monoclinic ThC2 by B3LYP → lattice constant a 6.848 Å, lattice constant b 4.239 Å, lattice constant c 6.852 Å, cell angle β 102.49 degrees [experiment: a = 6.691, b = 4.231, c = 6.744 Å (monoclinic C2/c, powder, on the paper's own axes)]
Na3Si17 (Fd-3m) by HSE06+D3 → lattice constant a 14.526 Å [experiment: a = 14.717 Å (single crystal, X-ray diffraction from)]
cubic SiB6 by HSEsol → formation energy 0.51 eV per atom [experiment: SiB6 (phase not stated): formation enthalpy = -117 kJ/mol]
Tb4GaSbS9 (Aea2) by hybrid DFT (HSE06) → lattice constant a 13.510 Å, lattice constant b 13.866 Å, lattice constant c 14.164 Å [experiment: a = 13.53, b = 13.85, c = 14.05 Å (293 K, diffraction, on the paper's own axes)]
A15 Nb3Au by DFT-PBE → longitudinal speed of sound 4.92 km/s, transverse speed of sound 2.38 km/s, Debye temperature 297 K [experiment: Debye temperature = 280 K (A15, calorimetric)]
Tl3TaS4 (I-43m) by BEEF-vdW → lattice constant a 7.951 Å [experiment: a = 7.67 Å (diffraction)]
CdSb-type ZnAs, r²SCAN-relaxed geometry by HSE06 with spin-orbit coupling → theoretical band gap 0.90 eV [experiment: band gap = 0.9 eV (diffuse reflectance)]
SrSeO4 (P21/c) by vdW-DF-cx → theoretical band gap 3.69 eV
Na2Zn3(SeO3)4 (C2/c) by HSE06+D3 → volume 13.8 Å³ per atom [experiment: volume = 14.16 Å³/atom (293 K, diffraction)]
Al14 Ca12 O33 (I-4, tetragonal), r²SCAN-relaxed geometry by DD-RSH-CAM → theoretical least direct gap 5.17 eV [experiment: Al14 Ca12 O33 (I-43d): band gap = 7.0 eV (stoichiometric insulating C12A7, approximate)]
spinel CdCr2Se4 (Fd-3m) by r2SCANh → net magnetic moment 0.86 μB per atom [experiment: net moment = 0.857 μB/atom (at a low temperature, by SQUID magnetometry, on a polycrystal)]
LBO (LiB3O5) by r2SCAN0 → formation energy -2.64 eV per atom [experiment: formation enthalpy = -2335.9 kJ/mol, or -2.69 eV/atom (orthorhombic, 298 K)]
Ni3S2 (R32) by DFT-PBE → lattice constant a 5.723 Å, lattice constant c 7.134 Å [experiment: a = 5.745, c = 7.139 Å]
K3CdB5O10 (P21/c) by DFT (LDA) (remark: it relaxed far from the starting structure) → formation energy -2.50 eV per atom
ilmenite NiTiO3, geometry: r2SCAN+U by mTASK → theoretical least direct gap 2.85 eV
H3 K1 O6 Se2 (Pbcn, orthorhombic) by revPBE+D3 → formation energy -1.03 eV per atom [experiment: formation enthalpy = -1329.1 kJ/mol (polycrystal, 298.15 K, solution calorimetry)]
Ba1 In2 O4 (P21/c, monoclinic) by r2SCANh → lattice constant a 10.395 Å, lattice constant b 5.829 Å, lattice constant c 14.442 Å, cell angle β 110.13 degrees
Li1 O8 V3 (P21/m, monoclinic) by RPBE → formation energy -2.19 eV per atom
C15 LaPt2 by r2SCAN+D3 → net magnetic moment 0.00 μB per atom
Ru2MnGe (Fm-3m) by BEEF-vdW, with its ensemble's spread → formation energy -0.29 eV per atom
InVO4 (Cmcm) by r2SCAN+D3 → volume 13.4 Å³ per atom [experiment: volume = 13.53 Å³/atom (diffraction)]
Cu4O3 (I41/amd) by DFT-PBEsol → volume 11.8 Å³ per atom [experiment: volume = 12.09 Å³/atom (diffraction)]
CsCu2I3 (Cmcm) by DFT-PBE (remark: it relaxed far from the starting structure) → volume 38.7 Å³ per atom [experiment: volume = 35.30 Å³/atom (diffraction)]
higher manganese silicide Mn15Si26 by BEEF-vdW → lattice constant a 5.485 Å, lattice constant c 64.946 Å [experiment: a = 5.525 Å (298 K)]